compound & space group & case & functional & result & lab value \\
\hline
BaAgAs & P63/mmc & - & HSE06 hybrid DFT & cell volume per atom 27.9 Å^3/atom & volume = 27.32 Å³/atom (diffraction) \\
ZrTaSi & I4/mmm & - & DFT (PBE) & theoretical density 9.10 g/cc; formation energy with respect to competing phases -22 meV/atom; cohesive energy (E_coh) 7.01 eV per atom; density of states at the Fermi energy 0.50 per eV per atom & - \\
RuVO₅ & C2/c & double counting: following, kelvin: 600 & PBEsol+DMFT at 600 K, paramagnetic & energy gap from paramagnetic DMFT 0.0 eV; largest long-lived local moment along one axis in paramagnetic DMFT 1.0 μ_B; highest DMFT-calculated instantaneous local moment along the quantization axis 1.89 μ_B & - \\
PH₄Br & P4/nmm & - & r2SCAN+D4 & theoretical density 2.48 g/cc; formation energy with respect to competing phases -120 meV/atom & density = 2.292 g/cm³ (288 K, buoyancy) \\
Cr₃Zr₄S₈ & P3̄m1 & - & r2SCAN meta-GGA & total magnetic moment per atom 0.77 μB per atom & - \\
La₂O₂(SeO₃) & Cmc2₁ & - & r2SCAN meta-GGA & total magnetic moment per atom 0.00 μB per atom & - \\
Ba₂CaPoO₆ & C2/m & - & an optimally tuned hybrid (PBE-based, with a spin-orbit correction) & calculated lowest direct band gap minus fundamental band gap from the optimally tuned hybrid 0.06 eV & - \\
uzonite (As₄S₅) & - & - & r2SCAN+D4 & cell volume per atom 25.6 Å^3/atom & volume = 25.17 Å³/atom (diffraction) \\
NaV₂O₄ & C2/m & - & DFT (PBE) & calculated energy band gap 0.00 eV & - \\
BiInTe₂ & R3̄m & - & r2SCAN+rVV10 & cell volume per atom 32.8 Å^3/atom & - \\
rhombohedral CaUO₄ & - & - & r2SCAN+rVV10 & total magnetic moment per atom 0.00 μB per atom & - \\
LiZrAsS & R3m & - & HSE06 hybrid DFT & cell volume per atom 19.4 Å^3/atom & - \\
NaAlTe₂ & Pna2₁ & - & HSE06 hybrid DFT & ΔEf -0.82 eV per atom & - \\
BaThBi₂ & Fm3̄m & - & r2SCAN+rVV10 & theoretical density 9.63 g/cc; formation energy with respect to competing phases 325 meV/atom; cohesive energy (E_coh) 4.16 eV per atom; density of states at the Fermi energy 0.40 per eV per atom & - \\
Y(OH)F₂·H₂O & C2/m & - & r2SCAN+rVV10 & ΔEf -2.53 eV per atom & - \\
KSrP & F4̄3m & - & HSE06 hybrid DFT & calculated energy band gap 1.93 eV & - \\
Zr₂RuIn₈ & P4/mmm & - & r2SCAN meta-GGA & ΔEf -0.27 eV per atom & - \\
LaCoRuAs2 & Cccm & - & r2SCAN meta-GGA & K0 109 GPa & - \\
Li₂CrVO₄ & R3̄m & - & G0W0@r2SCAN & smallest same-spin direct gap from G0W0 on top of r²SCAN 1.51 eV; spin splitting of the conduction band edge (r2SCAN+G0W0) 0.00 eV; G0W0 quasiparticle band gap (r2SCAN starting point) 1.36 eV; energy separation between the spin-up and spin-down valence band maxima in single-shot GW starting from r2SCAN 0.00 eV & - \\
ScCo₅ & F4̄3m & - & r2SCAN meta-GGA & theoretical density 7.51 g/cc; cohesive energy (E_coh) 4.70 eV per atom; density of states at the Fermi energy 0.866 per eV per atom & - \\
Y₂CoMnO₆ & P2₁/c & - & r2SCAN+U+rVV10 & largest site-resolved magnetic moment 2.72 μ_B; saturation magnetisation μ_0M_s 0.64 T; E(lowest non-FM order) − E(FM) 9 meV per magnetic atom & - \\
Na2CuAs & Cmcm & - & r2SCAN+rVV10 & theoretical density 3.76 g/cc; formation energy with respect to competing phases -28 meV/atom; cohesive energy (E_coh) 2.81 eV per atom & - \\
FeNiB₂ & Pmn2₁ & - & r2SCAN meta-GGA & total magnetic moment per atom 0.44 μB per atom & - \\
TiCo₂Al₅ & I4/mmm & - & r2SCAN meta-GGA & total magnetic moment per atom 0.00 μB per atom & - \\